DFT results

Formula, Symmetry, System, Method, Remark, Result, expt.
AlCsSeS, P2_1/c, -, r²SCAN, -, computed bandgap 3.73 eV, -
Rb2BrCl5, P2_1/m, -, r²SCAN, -, average volume per atom 31.2 Å^3/atom, -
RuPrO4, P2_1/c, -, r2SCAN+U, 4f moments left out, largest atomic magnetic moment 1.50 μB; saturation magnetization 0.00 T; E(lowest non-FM order) − E(FM) -60 meV per magnetic atom, -
TaSc3O7, Cm, temperature: 300, HSE06, -, "component of the lattice thermal conductivity tensor along c at 300 K (DFT-HSE06, BTE) 2.03 W m⁻¹ K⁻¹", -
W4NbGe2Si8, I4/mmm, -, PBEsol, -, formation enthalpy -0.41 eV per atom, -
WMoSe2S2, P-3m1, -, HSE06+D3, -, formation enthalpy -0.82 eV per atom, -
Zn2Ge3O8, P4_332, -, r²SCAN, -, maximum directional lattice thermal conductivity at 300 K from the Boltzmann transport equation with r2SCAN 10.97 W m⁻¹ K⁻¹, -
delafossite CuYO2, R-3m, temperature: 300, r²SCAN, -, r2SCAN BTE lattice thermal conductivity along c at 300 K 23.56 W m⁻¹ K⁻¹, -
TaTiZn2CaN5, Cc, -, HSE06, -, average volume per atom 13.5 Å^3/atom, -
Mn2Al3, P4132, -, r²SCAN, -, net magnetic moment μ 0.00 μ_B/atom, -
Ca2OCl2, P2_1/c, -, r²SCAN, -, bulk modulus 46 GPa, -
AgInTe2, I-42d, -, r²SCAN, -, mass density 5.82 g/cm3; energy above the convex hull of competing phases -43 meV per atom; cohesive energy per atom 2.83 eV per atom, "density = 6.12 g/cm³ (chalcopyrite, X-ray), cohesive energy = 2.68 eV per atom (heat of atomization)"
Pt2BaS3, P4_12_12, -, r²SCAN, -, average volume per atom 24.0 Å^3/atom, volume = 23.55 Å³/atom (diffraction)
Na3AlF6, R3, -, "a learned potential, harmonic, on a structure that the potential relaxed and DFT didn't", -, "lowest Γ-point optical phonon frequency from a machine-learned potential (negative if imaginary) 107 1/cm; highest zone-centre mode wavenumber from an ML force field neglecting LO/TO splitting 591 1/cm; lowest vibrational wavenumber among modes that double the unit cell (machine-learned force field, negative when imaginary) 70 1/cm; largest imaginary phonon frequency from a machine-learning potential (given as negative, 0 if none) 0 1/cm; highest phonon frequency from a machine-learned interatomic potential 682 1/cm; mean phonon frequency ⟨ω⟩ (MLIP) 294 1/cm", "Na3AlF6 (P21/c): highest zone-centre phonon = 608 cm⁻¹ (powder, 295 K, ATR infrared)"
Mg2Ga2C5N10, P-1, -, r2SCANh, -, static dielectric constant κ 9.0, -
Tl2Ag2HgZn3As4Se12, P1, -, r²SCAN, -, bulk modulus 30 GPa, -
LaBa4O4, I4/m, -, r²SCAN, -, absolute reflectance anisotropy between polarizations at 555 nm 37 points, -
BaPtH3, C2/c, -, DD-r2SCANH with spin-orbit coupling, -, computed bandgap 2.18 eV, -
In2Zn3As2Se2S, Imm2, -, r²SCAN, -, mass density 5.23 g/cm3; cohesive energy per atom 2.94 eV per atom, -
CsHf3Bi4Sb, P3m1, -, "the Boltzmann equation for a metal (r2SCAN, scaled by Ziman's formula, with PBEsol's spin-orbit correction)", -, phonon contribution to the resistivity at 77 K from Ziman's formula with the r2SCAN functional and any spin-orbit coupling (SOC) correction 16.21 μΩ cm, -
ScSe, P63/mmc, -, PBEsol, -, formation enthalpy -1.69 eV per atom, -
Zn2GeS2, Imm2, -, r²SCAN, -, formation enthalpy -0.74 eV per atom, -
GeTe, Cmcm, -, r²SCAN, -, average volume per atom 28.8 Å^3/atom, GeTe (Fm-3m): volume = 27.27 Å³/atom (diffraction)
CsZnVO4·H2O, P1, -, r²SCAN, -, net magnetic moment μ 0.00 μ_B/atom, -
ZnFe3, Fm-3m, (111) face, r²SCAN, -, E_surf 2.18 J m⁻², -
VTiSrTl5S8, P2, -, r2SCAN+rVV10, -, average volume per atom 26.4 Å^3/atom, -
WMoS4, Pmma, -, r2SCAN+D4, -, formation enthalpy -0.96 eV per atom, -
cesium bismuthide, Fm-3m, -, HSE06, -, computed bandgap 0.96 eV, band gap = 0.55 eV (β)
Sn4AlGaRb2, P2_1, -, r²SCAN, -, net magnetic moment μ 0.00 μ_B/atom, -
beta-germanium nitride, P6_3/m, -, HSE06, -, computed minimum direct band gap 3.74 eV; mass density 5.29 g/cm3; energy above the convex hull of competing phases -87 meV per atom, Ge3N4 (phase not stated): density = 5.25 g/cm³ (300 K)
VHfO4, Pca2_1, -, r2SCAN+U, -, average volume per atom 10.6 Å^3/atom, -
indium sulfide iodide, Pbca, -, HSE06, -, net magnetic moment μ 0.00 μ_B/atom, -